Computed values

Crystal & Symmetry & System & Theory & Remark & Volume [Å³ per atom] & measured \\
\hline
BiCsSe$_2$ & R-3m & - & DFT (r2SCAN) & - & 34.3 & - \\
C$_3$Se$_8$ & P-1 & - & rVV10 & - & 23.8 & - \\
UCu$_2$Si$_2$ & P4/nmm & - & DFT-PBEsol & - & 15.2 & UCu2Si2 (I4/mmm): volume = 15.75 Å³/atom (diffraction) \\
Sn$_4$CdSe$_2$Te$_3$ & R3m & - & MACE-MPA-0 (machine-learned potential) & - & 29.9 & - \\
TiNbCo$_4$ & F-43m & - & DFT (r2SCAN) & - & 12.1 & - \\
L12 VIr$_3$ & - & at 2 GPa & HISS+SOC & - & 13.4 & VIr3 (Pm-3m) at ambient pressure: volume = 13.85 Å³/atom (diffraction) \\
ordered Hf$_{0.5}$Zr$_{0.5}$Pd$_6$In & I4/mmm & - & hybrid DFT (HSE06) & - & 16.0 & - \\
Pd4AgCuAl2 & R-3m & - & PET-OMat-S (machine-learned potential) & - & 14.7 & - \\
Sn$_2$Ge$_3$C & P3m1 & - & hybrid DFT (HSE06) & - & 22.4 & - \\
Co$_3$PtCu & R3m & at 2.5 GPa & EAM (force field) & - & 11.9 & - \\
Ti$_3$S$_4$Te$_2$ & P-3m1 & -0.75% biaxial strain in the (0001) plane & rev-vdW-DF2 & - & 21.2 & - \\
Ba$_2$IrAu & R3m & - & DFT-PBEsol & - & 37.1 & - \\
RhMnNi$_2$Se$_8$ & C2/m & at 1 GPa & rVV10 & not the ground state & 19.6 & - \\
Zr$_3$NiO & Cmcm & +2.25% biaxial strain in the (010) plane & DFT (r2SCAN) & - & 16.5 & - \\
Ag2CdSiSe3Te & Cm & at 0.5 GPa & MACE-MPA-0 (machine-learned potential) & - & 27.7 & - \\
Ru$_4$CoNi$_3$ & Imm2 & at 10 GPa & DFT-PBEsol & - & 11.6 & - \\